Simulation summary

Mg1 O3 Zn2 [#44], +2% uniaxial strain along [010], other dimensions held by vdW-DF → electron effective mass 0.25 m₀
perovskite-type LaRh3B by WC → average volume per atom 15.3 Å^3/atom; vs expt.: volume 15.42 Å³/atom (diffraction)
Al4 Au1 Pd1 [#66] by PET-OMat-S (machine-learned potential) → modulus of rigidity (Hill average) 26.61 GPa, Hill Young's modulus E_H 73.81 GPa
Ge2 Si3 Sn1 [#156], +1.5% uniaxial strain along [1-100] by GGA-PBE → strain energy per atom 1.589 meV per atom, axial stress under uniaxial loading (tensile positive) 1.552 GPa
Al2 Ca1 O6 Sn1 [#155], at 5 GPa by vdW-DF-cx (remark: doubtful) → hole effective mass (harmonic mean over directions) 1.890 m₀
Co3 Mg1 O4 [#38] by rigid-ion Morse (force field) (remark: not the ground state) → lowest optical phonon frequency at Γ (imaginary shown as negative) 58.82 cm⁻¹
L10 PtPd, +0.75% biaxial strain in the (001) plane by PET-OMat-S (machine-learned potential) (remark: without LO-TO splitting) → highest phonon wavenumber at q = 0 (without LO–TO splitting) 200 cm⁻¹
Br1 Hf1 N1, ultrathin sheet by GGA-PBEsol → ionization potential (IP) 6.08 eV
Lu1 O7 Si2 Y1 [#5], +0.75% uniaxial strain along [010] by GGA-PBE → calculated VBM–CBM gap 4.75 eV
Ca1 Li2 O7 Ta2 [#139] by HSE06@PBE → calculated E_g^dir 4.510 eV
Hf1 Zr1 [#187] by GGA-PBE → average volume per atom 23.0 Å^3/atom
F3 Li1 Ta1 [#194], -2.4% uniaxial strain along [1-100] by GGA-PBEsol → lattice parameter along the a axis 5.402 Å, length of lattice vector c 6.604 Å, ρ 4.769 g/cm^3, avg. NN distance r_NN 1.873 Å, min. Li–1NN distance 1.808 Å, d_max from Li to its first coordination shell 1.812 Å
Ag1 Cu4 Pt1 [#6], +1% biaxial strain in the (001) plane by MACE-MPA-0 (machine-learned potential) → average volume per atom 13.8 Å^3/atom
Al4 Co1 Ni1 Ru2 [#65] by r2SCAN meta-GGA → d_max from Al to its first coordination shell 3.008 Å
Cu1 S4 Tl1 Y2 [#63] by r²SCAN+rVV10 → average volume per atom 22.6 Å^3/atom
Ga3Al2N5 [I-4m2] by TPSS → hole effective mass (harmonic mean over directions) 0.481 m₀
Cd1 Mg1 Se4 Zn2 [#111], +2.4% biaxial strain in the (110) plane by GGA-PBE (remark: without LO-TO splitting) → highest phonon wavenumber at q = 0 (without LO–TO splitting) 270 cm⁻¹
Mo2 S5 Se3 W2 [#8], +6.75% shear strain between [001] and [010] by GFN1-xTB (tight binding) → hole effective mass (harmonic mean over directions) 1.028 m₀, strain energy per atom 17.39 meV per atom, shear stress τ 4.581 GPa
Cu3 Mg2 O5 [#44] by DFT-LDA → average DOS within approximately ±0.2 eV of the Fermi level 0.716 states/eV per atom
As1 Na1 Te2 [#127] by PET-MAD-S 1.6 (machine-learned potential) → enthalpy of formation -0.19 eV/atom
Bi1 Na1 Se2 [#227] by GGA-PBE → electron effective mass 0.24 m₀
As2 Ba1 Ni1 Pd1 [#119], +1% biaxial strain in the (110) plane, other dimensions held by MACE-MPA-0 (machine-learned potential) → strain energy per atom 1.573 meV per atom, average in-plane stress (tensile positive) 1.135 GPa
Cu1 Ga1 In1 Na1 O4 [#156] by GGA-PBEsol → calculated VBM–CBM gap 0.00 eV
vacancy-ordered double perovskite Cs2SnCl6 by GW (G0W0 from PBE) → calculated E_g^dir 5.255 eV; vs expt.: band gap 3.9 eV (vacancy-ordered double perovskite)